Computed values

When bismuth platinate (Bi2Pt2O7) [Fd-3m, no. 227] is calculated with an optimally tuned hybrid (PBE-based), the tuned short-range Fock exchange fraction α is 16.5 % and the spread of the Wannier function used for tuning is 1.61 Å². We ran r2SCAN on interstitial O in HgCd5O6 [C2/m] and found that its binding energy Eb of one inserted O atom is -1.25 eV, its ΔV on adding one O atom is 15.2 Å^3 and its net cell magnetic moment change ΔM for one added O atom is 0.00 μB. When BiZrO4 [P-1] is calculated with r²SCAN+rVV10, the ΔEf is -2.4 eV/atom. When the (201) surface of CaPdSn [Pnma] is calculated with r2SCAN, the work function φ is 3.5 eV. We ran r2SCAN on interstitial F in BaSrO2 [R-3m] (remark: may include the filling of a band) and found that its binding energy Eb of one inserted F atom is 1.59 eV. We ran r²SCAN+rVV10 on Cr3 O8 Rb1 [C2/m, no. 12] and found that its atomic volume is 15 A^3/atom. We ran r2SCAN on Ga1 O3 Si1 [C2/c, no. 15] and found that its high-frequency dielectric constant ε∞ (r2SCAN) is 3.74. We ran r2SCAN on 2-manganese tetraphosphide and found that its K0 is 145 GPa. We ran r2SCAN on the (001) face of Fe1 Mn2 Sn3 [Cmmm, no. 65] (remark: on the Mn2FeSn side of (001), next to Fe and Mn) and found that its adsorption energy ΔE_ads of CO2 dissociated into neighboring fragments, calculated with r2SCAN is -1.42 eV. We ran r²SCAN+rVV10, averaged at 300 K on Ca2 O12 Sc6 Sr1 [P-3, no. 147] and found that its mean hole effective mass mh* is 3.72 m_0. When the (10-14) face of C2 Cr1 Ti1 [R-3m, no. 166] (slab: large) is calculated with r2SCAN, the H adsorption energy (r2SCAN) is -0.37 eV, the N adsorption energy (r2SCAN) is -0.31 eV and the E_ads(H) − E_ads(N) (r2SCAN) is -0.064 eV. We ran r²SCAN+rVV10 on the (121) face of Ba5 O21 Y8 Zn4 [I4/m, no. 87] (remark: may be polar) and found that its surface energy per unit area is 1.4 J/m^2. When Ca5 Pt2 [C2/c, no. 15] is calculated with r2SCAN, the atomic volume is 29 A^3/atom. We ran r²SCAN+rVV10 on Ag1 Cu2 Ge1 Te4 [I-42m, no. 121] and found that its ΔEf is -0.1 eV/atom. We ran r²SCAN+rVV10 on Ag1 Se2 [Pa-3, no. 205] and found that its modulus of elasticity in shear is 20 GPa and its E is 53 GPa. When the (010) face of Cd1 Na2 S4 Sn1 [Pmn2_1, no. 31] is calculated with r2SCAN, the valence band maximum below the vacuum level is 5.4 eV. We ran r2SCAN on the (210) face of Mo1 Rh1 Si1 [Pnma, no. 62] and found that its work function φ is 4.8 eV. We ran r²SCAN+U on Co1 Li2 O20 P4 Ti4 [P1, no. 1] and found that its ΔEf is -2.8 eV/atom. We ran r2SCAN on Ag4 Al1 Cd3 [P4/mmm, no. 123] and found that its total magnetic moment per atom is 0.0 μ_B/atom. When Al2BiAs [I-42d] is calculated with HSE06+D3, the atomic volume is 26 A^3/atom. When Y5S2 [C2/c] is calculated with r2SCAN, the γ (most stable face and termination) is 0.77 J/m^2 and the Φ (lowest-energy face, lowest-energy termination) is 2.73 eV. When the (01-1) surface of NiGa7Si8O28 [P1] is calculated with r2SCAN, the surface energy per unit area is 1.3 J/m^2. When magnesium chromate (MgCrO4) [C2/m, no. 12] is calculated with r2SCAN, the crystal density is 3.15 g/cc, the formation energy with respect to competing phases is 14 meV per atom and the E_coh is 5.02 eV/atom. When Gd1 K1 Na1 O5 Ta1 [P4/nmm, no. 129] is calculated with HSE06, the calculated band gap is 4.9 eV. When maricite-type AgMnVO4 is calculated with r²SCAN+U, the K0 is 104 GPa. We ran HSE06 on Ag26HgF27 [Fm-3m] and found that its crystal density is 6.90 g/cc and its formation energy with respect to competing phases is 13 meV per atom. We ran PET-MAD on the (010) face of B4 Pr2 Rh5 [Fmmm, no. 69] and found that its machine learning force field (MLFF) energy of nondissociative N2 adsorption at MLFF-relaxed geometries is -1.53 eV. When the (11-20) face of Hg1 Li4 Mg1 [P-3m1, no. 164] is calculated with r2SCAN, the work function φ is 3.5 eV. We ran r²SCAN+rVV10 on the (10-12) face of 2H-tungsten disulfide [P6_3/mmc, no. 194] and found that its valence band maximum below the vacuum level is 5.3 eV. Experiment gives WS2 (R3m) an ionisation energy of 5.74 eV (film, 1 layer). When Al3 Ca3 O14 Sb1 Si2 [P321, no. 150] is calculated with r²SCAN+U ΔSCF, scaled to measurement, the est. first 4f-to-5d transition energy of Ce(III) in absorption is 3.64 eV. When the (100) surface of GeV4Te8 [F-43m] is calculated with r2SCAN, the work function φ is 5.0 eV. We ran r2SCAN on the (001) face of Al27 As18 Cu8 Li1 Se18 [P-4m2, no. 115] (remark: may be polar) and found that its surface energy per unit area is 0.8 J/m^2.